Calculated properties

Formula & Space group & Functional & Result & experiment \\
\hline
orthorhombic Zn$_3$Cd$_2$Se$_4$Te & Imm2, No. 44 & Stillinger-Weber (force field) & Hill-averaged shear modulus G$_H$ 28.17 GPa; aggregate Young's modulus Y (VRH) 73.27 GPa; ν$_H$ 0.300; polycrystalline longitudinal elastic wave velocity v$_l$ 4.208 km/s; shear sound speed (polycrystalline) 2.248 km/s; Θ$_D$ (elastic) 253.2 K & - \\
cubic B$_4$P$_3$N & P-43m, No. 215 & PET-OMAD-S (machine-learned potential) & Hill-averaged shear modulus G$_H$ 179.8 GPa; aggregate Young's modulus Y (VRH) 411.5 GPa; highest Gamma-point phonon wavenumber of the calculated cell 877.5 1/cm; energy of mixing ΔE$_{mix}$ (reference states: BN and BP, both in space group F-43m) 330.1 meV atom⁻¹ & - \\
monoclinic Al$_2$GaAs$_2$P & Cm, No. 8 & MACE-MPA-0+D3(BJ) (machine-learned potential) & Hill-averaged shear modulus G$_H$ 38.79 GPa; aggregate Young's modulus Y (VRH) 101.5 GPa; highest Gamma-point phonon wavenumber of the calculated cell 406.4 1/cm; energy of mixing ΔE$_{mix}$ (reference states: GaAl$_2$P$_3$ and GaAl$_2$As$_3$, both in space group Imm2) -3.361 meV atom⁻¹ & - \\
Cu & Fm-3m & MEAM (force field) & Hill-averaged shear modulus G$_H$ 51.51 GPa; aggregate Young's modulus Y (VRH) 137.9 GPa; stiffness matrix element C11 176.4 GPa; stiffness matrix element C12 125.2 GPa; stiffness matrix element C44 82.06 GPa; ν$_H$ 0.339 & shear modulus = 45 GPa (291 K), Young's modulus = 120 GPa (fcc), C11 = 168.4 GPa (single crystal, 300 K), C12 = 121.4 GPa (single crystal, 300 K), C44 = 75.4 GPa (fcc), Poisson's ratio = 0.36 (298 K) \\
monoclinic ordered Sn$_{0.5}$Ge$_{0.3}$Si$_{0.2}$ & Cm, No. 8 & GFN1-xTB (tight binding) & Hill-averaged shear modulus G$_H$ 22.35 GPa; aggregate Young's modulus Y (VRH) 60.25 GPa; ν$_H$ 0.348; Vickers hardness H$_V$ from an empirical formula 3.375 GPa & - \\
CuAlTi2O6 & R3 & PBE & Hill-averaged shear modulus G$_H$ 74.82 GPa; aggregate Young's modulus Y (VRH) 197.9 GPa; stiffness matrix element C11 326.1 GPa; stiffness matrix element C12 170.8 GPa; stiffness matrix element C13 105.2 GPa; stiffness matrix element C33 280.8 GPa & - \\
monoclinic BiSbSe$_2$Te & C2/m, No. 12 & SevenNet-0+D3(BJ) (machine-learned potential) & Hill-averaged shear modulus G$_H$ 14.18 GPa; aggregate Young's modulus Y (VRH) 38.43 GPa & - \\
normal spinel Mg2SnO4 & Fd-3m & PBE & Hill-averaged shear modulus G$_H$ 63.62 GPa; aggregate Young's modulus Y (VRH) 165.2 GPa; stiffness matrix element C11 184.4 GPa; stiffness matrix element C12 112.4 GPa; stiffness matrix element C44 93.11 GPa & - \\
hexagonal ordered NiS$_{0.5}$Se$_{0.5}$ & P-6m2, No. 187 & PET-OMat-S (machine-learned potential) & Hill-averaged shear modulus G$_H$ 16.32 GPa; aggregate Young's modulus Y (VRH) 46.81 GPa; stiffness matrix element C11 153.9 GPa; stiffness matrix element C12 107.5 GPa; stiffness matrix element C13 95.47 GPa; stiffness matrix element C33 160.9 GPa & - \\
RhCo & P63/mmc & MACE-MPA-0 (machine-learned potential) & Hill-averaged shear modulus G$_H$ 122.2 GPa; aggregate Young's modulus Y (VRH) 310.6 GPa; stiffness matrix element C11 411.4 GPa; stiffness matrix element C12 155.1 GPa; stiffness matrix element C13 123.8 GPa; stiffness matrix element C33 405.1 GPa & - \\
Sn3CSi8 & Cm & PBEsol & Hill-averaged shear modulus G$_H$ 52.82 GPa; aggregate Young's modulus Y (VRH) 131.1 GPa; highest Gamma-point phonon wavenumber of the calculated cell 696.1 1/cm; energy of mixing ΔE$_{mix}$ (reference states: SnSi$_2$ and CSi$_2$, both in space group Cm) 12.72 meV atom⁻¹; ν$_H$ 0.241; polycrystalline longitudinal elastic wave velocity v$_l$ 6.298 km/s & - \\
monoclinic Ga$_4$In$_2$AsSb$_5$ & Pm, No. 6 & PET-MAD-S 1.6 (machine-learned potential) & Hill-averaged shear modulus G$_H$ 25.90 GPa; aggregate Young's modulus Y (VRH) 65.71 GPa; ν$_H$ 0.269; Vickers hardness H$_V$ from an empirical formula 3.911 GPa & - \\
tetragonal Ni-Zn-Al compound NiZnAl$_4$ & I422, No. 97 & MACE-MPA-0 (machine-learned potential) & Hill-averaged shear modulus G$_H$ 41.68 GPa; aggregate Young's modulus Y (VRH) 110.8 GPa; stiffness matrix element C11 164.1 GPa; stiffness matrix element C12 91.05 GPa; stiffness matrix element C13 66.25 GPa; stiffness matrix element C33 194.2 GPa & - \\
monoclinic Al$_2$In$_2$SbPAs$_2$ & Pm, No. 6 & MACE-MPA-0 (machine-learned potential) & Hill-averaged shear modulus G$_H$ 26.18 GPa; aggregate Young's modulus Y (VRH) 68.69 GPa; highest Gamma-point phonon wavenumber of the calculated cell 390.6 1/cm; energy of mixing ΔE$_{mix}$ (reference states: InAlPAs and InAlSbAs, both in space group Pmn21) 12.52 meV atom⁻¹; ν$_H$ 0.312; Vickers hardness H$_V$ from an empirical formula 3.953 GPa & - \\
SnGe2SiO8 & Cmm2 & SevenNet-l3i5 (machine-learned potential) & Hill-averaged shear modulus G$_H$ 125.8 GPa; aggregate Young's modulus Y (VRH) 315.4 GPa & - \\
hexagonal Co-Cu-Ag compound Co$_2$CuAg & P-6m2, No. 187 & MACE-MPA-0 (machine-learned potential) & Hill-averaged shear modulus G$_H$ 53.16 GPa; aggregate Young's modulus Y (VRH) 142.4 GPa; stiffness matrix element C11 258.1 GPa; stiffness matrix element C12 155.5 GPa; stiffness matrix element C13 73.72 GPa; stiffness matrix element C33 229.0 GPa & - \\